Within LAK, ZrTaNbN (P4mm, #99) (1 + 1 superlattice) is found to have a volume per atom of 16.0 Å³/atom.
Hf₂CuPd (P2₁/m, #11) (2 + 2 superlattice) was studied in HSE06, where its volume per atom equals 17.7 Å³/atom.
Within MACE-MPA-0 (machine-learned potential), Ni2Zn2Ge (P-3m1) is found to have an elastic stiffness constant C44 of 51.67 GPa, a Poisson's ratio (Hill) of 0.313, a speed of sound (longitudinal, polycrystalline) of 4.980 km s⁻¹, a transverse elastic wave velocity in the polycrystal of 2.598 km s⁻¹ and a Debye temperature Θ_D from the average sound velocity of 358.6 K.
Experimentally, IrSi (Pnma) has a volume of 13.99 Å³/atom (diffraction). MnP-type iridium monosilicide was studied in SG4, where its volume per atom equals 13.9 Å³/atom.
Within PBEsol, ordered MgCd₂Al₀.₅Ga₀.₅ (C2/m, #12) (2 + 2 superlattice) is found to have a calculated energy gap of 0.00 eV.
Within MS-B86bl, Hf₂Sn (I4/mcm, #140) is found to have a N(E) within ~0.4 eV of E_F of 0.442 states/eV per atom.
Sb₃TeS (P2/c, #13) (2 + 2 superlattice) was studied in PBEsol, where its N(E) within ~0.4 eV of E_F equals 0.426 states/eV per atom.
When SnS2 (P-3m1) is measured, the band gap is 2.2 eV (298 K, direct). Within evGW@r2SCAN, SnS2 (I-42d) is found to have a calculated energy gap of 3.98 eV.
AuZn₂ (Fm3̄m, #225) was studied in optPBE-vdW, where its formation energy from the elements equals -0.16 eV atom⁻¹.
Within r2SCAN, V₆GaIr (Pm3̄, #200) (1 + 1 superlattice) is found to have a N(E) within ~0.4 eV of E_F of 0.893 states/eV per atom.
Within MACE-MPA-0 (machine-learned potential), Ta6RhSb (Pm-3) (1 + 1 superlattice) is found to have a formation energy from the elements of -0.17 eV atom⁻¹.
Cd₂MgSe₂Te (Imm2, #44) was studied in PBEsol+D3, where its m_e* equals 0.11 m₀.